First-principles data

- Ga4AlN3P2 (C2): PBEsol (remark: without LO-TO splitting) highest-frequency Γ mode without LO–TO splitting 632 cm-1
- Pd5O8 (F-43m): PBEsol Hill shear modulus 29.63 GPa, modulus of elasticity (Hill average) 82.56 GPa, second-order elastic constant C11 151.8 GPa, second-order elastic constant C12 117.8 GPa, second-order elastic constant C44 42.92 GPa, maximum phonon frequency at Γ (simulation cell) 564.0 cm-1
- Mg3Pd2In (P4/mmm), (110) surface, 8.7 Å film: PBEsol surface energy per unit area 1.09 J/m²
- Cu2AlBS4 (I-4), (100) face, t_film = 12.7 Å: MS1 (remark: doubtful: the cells may differ in a second way, such as a distortion that only some of them made, so their differences needn't come from the stated change) electron affinity 4.65 eV
- Ta3Pt (Pm-3n): r2SCAN+SOC mean density of states in a window of roughly ±0.4 eV centred on EF 0.912 states/eV per atom
- Ge4Bi3InTe10 (Pm), neutral V_Ge (site 3 of 4), 36 atoms per supercell, pure elements as reference: OFR2 (remark: doubtful: it includes the strain energy of another functional's geometry) energy of formation 0.99 eV
- C54 TiSi2 (Fddd), Ca substituting for Ti, 1 in 12: r2SCAN+rVV10 (remark: doubtful: it includes the strain energy of another functional's geometry) ΔE_sub 3.67 eV
- InGeTe3 (R-3): LDA (remark: doubtful) harmonic mean of the directional hole effective masses 0.309 m0
- Ag2Cu5Al5 (P3m1), neutral V_Ag (next to 9 Ag and 3 Al), 48 atoms per supercell, pure elements as reference: r2SCAN (remark: doubtful) energy of formation 0.26 eV
- SrCuCrS3 (P21/m), F_S (next to 3 Cr), 8.33% F doping: PBEsol+U total spin magnetic moment of the cell 13 Bohr magnetons, maximum local spin moment 3.667 Bohr magnetons
- VAu4 (Fmmm): PBEsol mean density of states in a window of roughly ±0.4 eV centred on EF 0.653 states/eV per atom, maximum local spin moment 1.160 Bohr magnetons [expt.: VAu4 (I4/m): ordered moment 1 μB (for V, pulsed-field magnetization)]
- ordered Ge0.125Si0.875 (Pmn21), P_Ge, sublattice concentration 1/4: r2SCAN lattice parameter a 3.868 Å, lattice constant b 15.40 Å, c-axis length 5.413 Å, mean dopant-site bond length (CN = 4) 2.330 Å, volumetric strain based on volume per atom -1.171 %